First-principles data

TiTa2Mo5 in I4/mmm, -1.6% uniaxial strain along [110] by GGA-PBEsol => density of states within about 0.2 eV of the Fermi level 0.738 states/eV per atom, energy relative to the unstrained cell 2.498 meV/atom, uniaxial stress, positive in tension -3.273 GPa
Sr3V2Se7 in I4/mmm by PBEsol+DMFT => largest lasting moment of a d shell in the paramagnet 1.096 μB, largest instantaneous moment of a d shell 2.035 μB, mass enhancement of the quasiparticles 1.972
Ta3SBr7 in Cm, +1.5% uniaxial strain along [010] by r²SCAN+D3(BJ) => longest distance from Ta to its first shell of neighbours 2.867 Å, mean transverse strain -0.352 %
Pb2GeS4 in P2_1/m by r²SCAN => computed band gap 1.84 eV; vs observed: Pb2GeS4 (α, monoclinic, P21/c): band gap 2.29 eV
GeAs4S7 in P-3m1, in the unit cell of GeSb4S7 by HSE => computed smallest direct gap 1.043 eV
Ru3Rh2Co2 in R-3m by GGA-PBEsol => volume 12.7 Å³/atom
Li6PO5I in F-43m, (001)-plane biaxial strain: +1% by MACE-MPA-0 (machine-learned potential) => energy relative to the unstrained cell 0.870 meV/atom, mean in-plane stress, positive in tension 1.142 GPa
PbZnSTe in R3m, at 0.5 gigapascals by HSE => computed band gap 0.32 eV
B-Ta2O5, (001)-plane biaxial strain: +1% by GW (G0W0@r²SCAN) => computed smallest direct gap 4.805 eV; vs observed: unstrained Ta2O5 (Amm2): band gap 4.0 eV (powder, diffuse reflectance)
HfZr2SiC4 in P3m1 by r²SCAN => volume 14.8 Å³/atom
XeBr4 in I4/m, at 4 GPa by rVV10 => density of states within about 0.2 eV of the Fermi level 0.205 states/eV per atom, shear modulus (Hill average) 16.71 GPa, Young's modulus (Hill average) 43.59 GPa, elastic constant C11 86.37 GPa, elastic constant C12 35.85 GPa, elastic constant C13 11.97 GPa
Ca2CrO3Cl in P4/nmm by HSE06+D3(BJ) => computed band gap 3.76 eV